Calculated properties

In₆PNAs₄ (space group No. 25) by GFN1-xTB (tight binding) => atomic volume 25 Å³ per atom
CuAu-I-type GaAs₀.₅Sb₀.₅ by PET-OMat-S (machine-learned potential) => atomic volume 27 Å³ per atom
ordered InTe₀.₅Se₀.₅ (space group No. 156) by MACE-MPA-0+D3(BJ) (machine-learned potential) => atomic volume 32 Å³ per atom
A15 V₃Sn by MACE-MPA-0 (machine-learned potential) => atomic volume 15 Å³ per atom [expt.: volume = 15.35 Å³/atom (diffraction)]
NbTi₂W₃N₆ (space group No. 156), 10 GPa by r2SCAN meta-GGA => atomic volume 10 Å³ per atom
RuFe₂Ni (space group No. 123) by DFT (PBE) (remark: doubtful) => atomic volume 12 Å³ per atom
Ba2TiNbO6 (space group P4/mmm) by DFT (PBE) => atomic volume 14 Å³ per atom
Cd3ZnS3Se (space group R3m) by Stillinger-Weber (force field) => atomic volume 24 Å³ per atom
indium niobate (space group No. 50) by DFT (PBE) => atomic volume 12 Å³ per atom [expt.: InNbO4 (P2/c): volume = 11.96 Å³/atom (diffraction)]
Pb₂Sn₈Se₅Te₅ (space group No. 8) by DFT-LDA => atomic volume 29 Å³ per atom
luzonite AlGa3As4 (space group P-43m) by DFT (PBE) => atomic volume 24 Å³ per atom
La₂NiZnO₆ (space group No. 148), uniaxial [0001] strain of +3% by DFT-LDA => atomic volume 11 Å³ per atom
SnZnS₂ (space group No. 6), biaxially strained by -1.5% in the (010) plane by DFT-LDA => atomic volume 23 Å³ per atom
CdZnSnO4 (space group Pmc21), at 4 GPa by DFT (PBE) => atomic volume 12 Å³ per atom
In₄ScAl₃N₈ (space group No. 8) by DFT (PBE) => atomic volume 14 Å³ per atom
Rb₂AgSbCl₆ (space group No. 225), biaxially strained by -2.4% in the (111) plane by r2SCAN meta-GGA => atomic volume 29 Å³ per atom
nickel monosilicide (space group No. 59) by DFT (PBEsol) => atomic volume 11 Å³ per atom [expt.: NiSi (Pnma): volume = 12.09 Å³/atom (diffraction)]
δ-TaNi₃ by DFT (PBE) => atomic volume 12 Å³ per atom [expt.: volume = 12.34 Å³/atom (diffraction)]
NbN (space group P63mc) by DFT-LDA => atomic volume 13 Å³ per atom [expt.: NbN (Fm-3m): volume = 10.47 Å³/atom (diffraction)]
Ti₂MoN₃ (space group No. 164), 5 GPa by DFT (PBEsol) => atomic volume 9 Å³ per atom
Tl₃Cu₅O₄ (space group No. 5) by MACE-MPA-0 (machine-learned potential) => atomic volume 19 Å³ per atom
indium(III) antimonide, biaxially strained by -1% in the (111) plane by PET-OMat-S (machine-learned potential) => atomic volume 36 Å³ per atom [expt.: unstrained InSb (F-43m): volume = 33.85 Å³/atom (diffraction)]
2H-tin(IV) sulfide, biaxially strained by -2.4% in the (0001) plane by revPBE+D3(BJ) => atomic volume 21 Å³ per atom
CaZn₂ (space group No. 74) by PBE+D3 => atomic volume 20 Å³ per atom